Simulation summary

| Formula | Symmetry | Case | Theory | Remark | EA [eV] | experiment |
|---|---|---|---|---|---|---|
| ScSe2 | P-1 | sheet, 3 layers thick | rVV10 | - | 4.96 | - |
| Sr2SnI6 | C2/m | sheet, 1 layer | DFT (LDA) | - | 3.83 | - |
| GeI4Pb | C2/m | sheet, 2 layers thick | rVV10 | - | 4.12 | - |
| Ag2BeI4 | I-42m | (101) face, film thickness 5.6 Å | DFT (LDA) | - | 3.30 | - |
| ZrI2 | - | neutral Zr vacancy in a sheet, 36-atom cell | DFT-r2SCAN | - | 3.81 | - |
| ordered InP0.25Sb0.75 | R3m | (11-20) face, film thickness 6.7 Å | r2SCAN+D3(BJ) | - | 4.39 | - |
| Br4CaK2 | - | (100) film, ca. 12 Å thick, in the ordered crystal's own setting | DFT-PBEsol | - | 1.82 | - |
| BaSnO3 | R-3 | (11-20) surface, 11.4 Å film | r2SCAN+D3(BJ) | - | 2.67 | BaSnO3 (Pm-3m): electron affinity = 3.91 eV |
| CuWO4 (cupric tungstate) | P2_1/c | (001) face, film thickness 10.5 Å | DFT-PBEsol | not the ground state | 6.32 | - |
| Rb2S4ScY | P-3m1 | (11-20) face, film thickness 7.8 Å | DFT (LDA) | - | 2.44 | - |
| Ca2IN2 | C2/c | (010) face, film thickness 8.1 Å | DFT-HSE06 | doubtful: this k-mesh is coarse for a metal | 1.90 | - |
| rock-salt SnSe | Fm-3m | (110) surface, 8.4 Å film | DFT-PBEsol | - | 3.95 | SnSe (orthorhombic (GeS-type, Pnma)): electron affinity = 4.03 eV ((100) face, photoemission plus optical absorption) |
| NaLi2LaP2 | P-3m1 | (10-10) surface, 11.1 Å film | DFT-r2SCAN | - | 3.09 | - |
| Cl6SrTh | R-3 | (10-10) face, film thickness 9.8 Å | DFT-PBEsol | - | 4.14 | - |
| AlGeP | P3m1 | (11-20) face, film thickness 9.8 Å | DFT-PBEsol | - | 4.78 | - |
| ZrS2 (zirconium disulphide) | R-3m | sheet, 3 layers thick | N12 | - | 5.19 | - |